Calculated properties

zinc-blende ZnSe [F-43m] (+2% biaxial strain in the (111) plane, other dimensions held) was studied in Stillinger-Weber (force field), where its strain energy per atom equals 8.498 meV/atom and its average in-plane normal stress (+ tensile, − compressive) equals 2.986 GPa.

Al2InSc3N6 [P3m1, no. 156] (under an applied pressure of 4 GPa) was studied in PBEsol, where its min. optical phonon freq. at Γ (imag. as negative) equals 95.93 cm-1.

GaTlSeTe [Fmmm, no. 69] (ε_[100] = -2%, uniaxial) was studied in PBE, where its average volume per atom equals 30 Å³ per atom.

NbTaTi2N4 [Pmm2, no. 25] (lattice parameters set to Zr2TaNbN4 values) was studied in rVV10, where its DOS within ~0.2 eV of E_F equals 0.497 states/eV per atom.

RbOH [Cmcm, no. 63] (sheared by +4.5% between the [010] and [001] axes) was studied in TPSS (remark: doubtful: it relaxed to a cell whose proportions differ from the given one's by over 8%), where its hole effective mass (harmonic mean over directions) equals 2.182 m₀, its strain energy per atom equals 0.237 meV/atom and its shear stress component equals 0.088 GPa.

Within PBE, Zn2MgS2Se [P3m1, no. 156] (+3% biaxial (0001) strain at constant perpendicular cell length) is found to have a strain energy per atom of 16.23 meV/atom and an average in-plane normal stress (+ tensile, − compressive) of 3.786 GPa.

PbSnGe2P2As2 [Cm, no. 8] was studied in PBE, where its average volume per atom equals 23 Å³ per atom.

Within mBJ, rutile SnO2 (+2% biaxial strain parallel to (001)) is found to have a calculated direct gap E_g,dir of 2.660 eV. Experiment gives unstrained SnO2 (rutile, P42/mnm) a band gap of 3.5 eV.

Within AM05, Zn2SSe [P4/mmm, no. 123] (remark: doubtful) is found to have an average Fermi velocity of 4.125 10⁵ m/s.

Within rev-vdW-DF2, PbZrCO [P3m1] is found to have a mass density of 7.146 g/cm^3, a mean nearest-neighbour distance of 2.182 Å, a unit-cell edge length a of 3.751 Å, a cell parameter along the c axis of 6.226 Å and an average distance from the Zr site to its 4 nearest neighbors of 2.181 Å.

Within PET-OMat-S (machine-learned potential), Cu3Au-type PtNi3 is found to have an incompressibility of 207 GPa.

Within vdW-DF-cx, PbSnSeTe [P4/mmm] is found to have an average volume per atom of 31 Å³ per atom.

Within BLYP, Ba8Sb4OH2 [I4/mmm] is found to have a calculated direct gap E_g,dir of 0.616 eV.

Within PBE, Zn2CdMg3Te6 [P3m1, no. 156] is found to have a hole effective mass (harmonic mean over directions) of 0.340 m₀, a Hill-averaged shear modulus G_H of 14.62 GPa, a Hill-averaged Young's modulus of 38.70 GPa, a single-crystal elastic constant C11 of 59.01 GPa and a single-crystal elastic constant C12 of 25.92 GPa.

Within r2SCAN, PdPt5Ge2Si [Pm, no. 6] is found to have a DOS within ~0.2 eV of E_F of 0.220 states/eV per atom.

O3-CrNaO2 was studied in PBEsol (remark: not the ground state), where its min. optical phonon freq. at Γ (imag. as negative) equals 187.4 cm-1.

Within PBE, La2RuBiO6 [R3, no. 146] (under an applied pressure of 7.5 GPa) is found to have a DOS within ~0.2 eV of E_F of 0.354 states/eV per atom, a spin polarisation near the Fermi level of -97.52 % and a maximum spin magnetic moment on a single atom of 0.764 μ_B.

Li2K4AsP [Amm2, no. 38] (+3% biaxial strain parallel to (001)) was studied in PBE, where its average in-plane normal stress (+ tensile, − compressive) equals 0.863 GPa.

Within PBE0, berthierite (FeSb2S4) [Pnma] (-2.4% uniaxial strain along [100]) (remark: doubtful) is found to have a calculated electronic band gap of 2.2 eV.

Within PBEsol, a sheet of MoS2 is found to have an ionization energy of 6.0 eV.

Within PBE+D3(BJ), CuLi2O2 [Imm2, no. 44] is found to have a DOS within ~0.4 eV of E_F of 0.180 states/eV per atom, a spin polarisation near the Fermi level of -96.13 % and a maximum spin magnetic moment on a single atom of 0.626 μ_B. When CuLi2O2 (orthorhombic Immm) is measured, the ordered moment is 0.963 μB (single crystal, for Cu, 2 K, single-crystal neutron diffraction).

Within PBE, Ta2ScLuSe8 [Cm, no. 8] (+1.5% biaxial strain parallel to (010)) is found to have a maximum first-shell bond length around selenium of 2.912 Å and a lattice strain perpendicular to the (010) planes of -0.922 %.

Within PBE, μ-Co6Nb7 (+1.5% biaxial (0001) strain at constant perpendicular cell length) is found to have a mean nearest-neighbour distance of 2.565 Å, a shortest center-to-vertex distance in the Co coordination polyhedron of 2.459 Å and a maximum first-shell bond length around cobalt of 3.048 Å.

Na6CTe [P-6m2, no. 187] was studied in PET-OMat-S (machine-learned potential), where its min. optical phonon freq. at Γ (imag. as negative) equals -85.60 cm-1.

Within PBEsol, ZrHfO4 [P-4m2, no. 115] (under an applied pressure of 6 GPa) is found to have a min. optical phonon freq. at Γ (imag. as negative) of 119.4 cm-1.

MnLi2N2 [P-3m1, no. 164] was studied in r2SCAN, where its unit-cell edge length a equals 3.000 Å, its cell parameter along the c axis equals 5.303 Å, its mass density equals 3.891 g/cm^3, its mean nearest-neighbour distance equals 1.944 Å, its shortest center-to-vertex distance in the Li coordination polyhedron equals 1.921 Å and its maximum first-shell bond length around lithium equals 1.921 Å.

Within PBE, Zr3LaSi4 [Pm, no. 6] (-2.25% biaxial strain parallel to (001)) is found to have an average volume per atom of 19 Å³ per atom.

Within EAM (force field), TiTa [Cmmm] (+2% biaxial strain in the (001) plane) (remark: without LO-TO splitting) is found to have a highest Γ-point phonon frequency of 244 cm-1.

Within SevenNet-l3i5 (machine-learned potential), Ga4CdZnO8 [F-43m, no. 216] is found to have an average volume per atom of 11 Å³ per atom.

Pd3Pt3Fe2 [P4mm, no. 99] was studied in SevenNet-l3i5 (machine-learned potential) (remark: without LO-TO splitting), where its highest Γ-point phonon frequency equals 214 cm-1.

AlIn2Y2N5 [R-3m, no. 166] (+3% biaxial (0001) strain at constant perpendicular cell length) was studied in PBEsol, where its mean nearest-neighbour distance equals 2.346 Å, its shortest center-to-vertex distance in the N coordination polyhedron equals 2.262 Å and its maximum first-shell bond length around nitrogen equals 2.408 Å.

A sheet of As4S3Se3 (+2% biaxial strain in its plane) was studied in PBE+D4 (remark: doubtful), where its conduction band minimum below the vacuum level equals 4.6 eV.